RbCaVI6 (space group P312) | r²SCAN | theoretical VBM–CBM gap 0.00 eV
(0001) ilmenite CoTiO3 surface, 9.2 Å thick | r²SCAN | work function Φ 4.59 eV
KFeSSe (space group P2), neutral Fe vacancy defect (v(Fe)) (site 1 of 2), 32-atom supercell | HISS | theoretical max. energy gap near EF 0.572 eV | theoretical HOMO-LUMO gap 0.229 eV | total magnetization of the cell 4 μ_B | largest atomic spin magnetic moment 3.763 μ_B
ringwoodite (Mg2SiO4), As substituting for Si (As(Si)), 1-in-8 replacement | PBEsol+U | theoretical max. energy gap near EF 2.522 eV | theoretical HOMO-LUMO gap 0.268 eV [measured: undoped Mg2SiO4 (Pnma): optical gap = 8.4 eV (optical absorption and reflectivity)]
HfAgAu7 (space group Fmm2) | PBEsol | volume per atom 17.3 Å³/atom
Ti4Mn2Rh4Au2Al3Ga (space group Fmm2) | PBEsol | average DOS within approximately ±0.4 eV of the Fermi level 0.456 states/eV per atom | mixing energy relative to Ti2MnRh2AuGa2 and Ti2MnRh2AuAl2 in the P-4m2 structure -0.105 meV atom⁻¹
(110) L21 ScNi2Ga surface, 10.5 Å thick | WC (remark: doubtful: it includes the strain energy of another functional's geometry) | E_surf 1.55 J m⁻²
CaLaO4 (space group Cm) | r²SCAN | average DOS within approximately ±0.2 eV of the Fermi level 1.011 states/eV per atom
(100) Sc3AsTe surface (space group P21/m), 6.4 Å thick | r²SCAN | theoretical VBM–CBM gap 0.00 eV
La2SeF2Cl2 (space group R-3m) | MS-PBEl (remark: doubtful: it includes the strain energy of another functional's geometry) | E_f -2.98 eV atom⁻¹
(0001) Ti4Al3 surface (space group P63/m), 9.0 Å thick | PET-MAD-S 1.6 (machine-learned potential) | E_surf 1.80 J m⁻²
LiIrF6 (space group R-3) | PBEsol+SOC | net magnetic moment μ 0.15 μB per atom